SevenNet-l3i5 (machine-learned potential) predicts that TiSiO4 [P63mc] (remark: without LO-TO splitting) has a highest Γ-point phonon frequency of 1058 cm-1.

rigid-ion Morse (force field) gives BaAl2SnO6 [P4/mmm] (remark: without LO-TO splitting) a highest Γ-point phonon frequency of 847 cm-1.

MACE-MPA-0 (machine-learned potential) gives Ge3Hf3N8 [Pm] (remark: without LO-TO splitting) a highest Γ-point phonon frequency of 746 cm-1.

DFT-PBE predicts that Ge3SiO8 [Cmmm] (remark: without LO-TO splitting) has a highest Γ-point phonon frequency of 816 cm-1.

bond-order (force field) gives CdZnTe2 [R3m] (-0.75% (0001) biaxial strain) (remark: without LO-TO splitting) a highest Γ-point phonon frequency of 228 cm-1.

MACE-MPA-0 (machine-learned potential) predicts that Mg4HfSnO8 [P2/m] (remark: without LO-TO splitting) has a highest Γ-point phonon frequency of 689 cm-1.

MACE-MPA-0+D3(BJ) (machine-learned potential) predicts that ZnSnO2 [P4mm] (remark: without LO-TO splitting) has a highest Γ-point phonon frequency of 532 cm-1.

SevenNet-l3i5+D3(BJ) (machine-learned potential) gives P2S5 [Fdd2] (remark: without LO-TO splitting) a highest Γ-point phonon frequency of 792 cm-1.

DFT-PBE gives rock-salt PbTe [Fm-3m] (+2.4% uniaxial strain along [001], other dimensions held) (remark: without LO-TO splitting) a highest Γ-point phonon frequency of 37 cm-1. Measurements on unstrained PbTe (Fm-3m) find a highest zone-centre phonon of 31.7 cm⁻¹ (a transverse optical mode, at 300 K).

SevenNet-l3i5 (machine-learned potential) gives Mn3Ga [Pm-3n] (remark: not the ground state; without LO-TO splitting) a highest Γ-point phonon frequency of 327 cm-1.

DFT (r2SCAN) predicts that Sc3AlN4 [Cmmm] (uniaxially strained by -1% along [001]) (remark: without LO-TO splitting) has a highest Γ-point phonon frequency of 715 cm-1.

vdW-DF predicts that θ-TaN (remark: without LO-TO splitting) has a highest Γ-point phonon frequency of 521 cm-1.

PET-OMAD-S (machine-learned potential) gives ScNbTe3 [R-3] (remark: without LO-TO splitting) a highest Γ-point phonon frequency of 265 cm-1.

DFT (LDA) gives trigonal Te [P3121] (at 3 gigapascals) (remark: without LO-TO splitting) a highest Γ-point phonon frequency of 127 cm-1. In the lab, Te (trigonal, P3121) at ambient pressure shows a highest zone-centre phonon of 140 cm⁻¹ (300 K, Raman scattering).

PBE+D3(BJ) gives 2H-SnS2 [P-3m1] (+3% biaxial strain in the (0001) plane) (remark: without LO-TO splitting) a highest Γ-point phonon frequency of 311 cm-1. When unstrained SnS2 (P-3m1) is measured, the highest zone-centre phonon is 339 cm⁻¹ (single crystal, room-temperature far-infrared reflectivity).

DFT-PBE predicts that Cs2RbCl3 [I4/mmm] (remark: without LO-TO splitting) has a highest Γ-point phonon frequency of 125 cm-1.